Computed values

HSE12s gives the (100) surface of red copper oxide (Cmcm) (7.4 Å thin film) a theoretical smallest direct gap of 2.581 eV. Experiment gives bulk Cu2O (cuprite, Pn-3m) a band gap of 2.1 eV. GW (G0W0 from PBE) gives the (110) surface of antifluorite dilithium oxide (11.3 Å thin film) (remark: doubtful) a theoretical smallest direct gap of 5.837 eV. HSE12s gives RbNbCl$_{6}$ (R$\bar{3}$m) a theoretical smallest direct gap of 3.510 eV. HSE06 hybrid DFT gives a sheet of Cu$_{2}$MoSe$_{4}$ (P$\bar{4}$2m) (1L) a theoretical smallest direct gap of 2.127 eV. HSE06 hybrid DFT gives the (10$\bar{1}$0) surface of discandium trisulfide (R$\bar{3}$c) (5.5 Å thin film) a theoretical smallest direct gap of 2.875 eV. In the lab, bulk Sc2S3 (Fddd) shows a band gap of 2.53 eV (powder, diffuse reflection spectroscopy). r2SCAN+rVV10 gives CaNiO$_{3}$ (R$\bar{3}$c) (remark: doubtful: the gap is so narrow that the bands may be crossed or inverted) a theoretical smallest direct gap of 0.112 eV. HSE06 hybrid DFT gives the (100) surface of Sr2TiO3F2 (P4/nmm) (3.8 Å film) a theoretical smallest direct gap of 5.519 eV. HSEsol predicts that RbCuO$_{2}$ (C2/c) has a theoretical smallest direct gap of 3.232 eV. HSE06 hybrid DFT predicts that the (100) surface of GeSc2Te4 (I-4m2) (8.8 Å film) has a theoretical smallest direct gap of 1.173 eV. HSEsol gives Na5HCl4 (R-3m) a theoretical smallest direct gap of 5.264 eV. N12-SX gives the (11$\bar{2}$0) surface of Sn$_{3}$SeTe$_{2}$ (P$\bar{3}$m1) (4.4 Å thin film) a theoretical smallest direct gap of 1.696 eV. HSE12 gives the (001) surface of lead disulfide (Pa$\bar{3}$) (10.3 Å thin film) a theoretical smallest direct gap of 1.983 eV. HSEsol predicts that the (100) surface of Sc2Se2Te (Immm) (7.8 Å film) has a theoretical smallest direct gap of 1.632 eV. DFT-LDA predicts that the (100) surface of Cu$_{2}$CdSiS$_{4}$ (I$\bar{4}$2m) (13.5 Å thin film) has a theoretical smallest direct gap of 0.894 eV. In the lab, bulk Cu2CdSiS4 (orthorhombic, Pmn21) shows a band gap of 2.45 eV. HISS gives BaAl$_{2}$Te$_{4}$ (P4/nbm) a theoretical smallest direct gap of 2.594 eV. HSE06 hybrid DFT predicts that the (100) surface of ordered PbSe$_{0.4}$Te$_{0.6}$ (I4/mmm) (4.5 Å thin film) has a theoretical smallest direct gap of 1.856 eV. HISS predicts that TiSn$_{4}$Se$_{10}$ (C2/m) has a theoretical smallest direct gap of 1.553 eV. PBEsol+D3(BJ) predicts that the (11-20) surface of CdZn4S2Te3 (R3m) (4.2 Å film) has a theoretical smallest direct gap of 2.720 eV. HSE06 hybrid DFT gives the (110) surface of BeCdO$_{2}$ (I$\bar{4}$2d) (8.2 Å thin film) a theoretical smallest direct gap of 3.267 eV. HSE06 hybrid DFT predicts that the (100) surface of gamma-tellurium(IV) oxide (4.3 Å thin film) has a theoretical smallest direct gap of 4.843 eV. In experiments on bulk TeO2 (alpha-TeO2 (paratellurite), P41212), the smallest direct gap is 3.79 eV (powder, diffuse reflectance spectroscopy). HSE06 hybrid DFT predicts that a sheet of SnBr2 (P-3m1) (4 layers) has a theoretical smallest direct gap of 2.866 eV. Experiment gives bulk SnBr2 (Pnma) a band gap of 3.4 eV. HSE12s predicts that lithium chloride (P6$_{3}$/mmc) has a theoretical smallest direct gap of 7.928 eV. Experiment gives LiCl (rock salt, Fm-3m) a band gap of 9.4 eV (mostly low-temperature values). r2SCAN+rVV10 gives a sheet of ordered PtS$_{0.5}$SeTe$_{0.5}$ (P2$_{1}$) (2 monolayers) a theoretical smallest direct gap of 1.412 eV. HISS+SOC predicts that the (11$\bar{2}$0) surface of ordered Mg$_{0.5}$Cd$_{0.5}$S$_{0.5}$Te$_{0.5}$ (R3m) (4.3 Å thin film) has a theoretical smallest direct gap of 3.653 eV.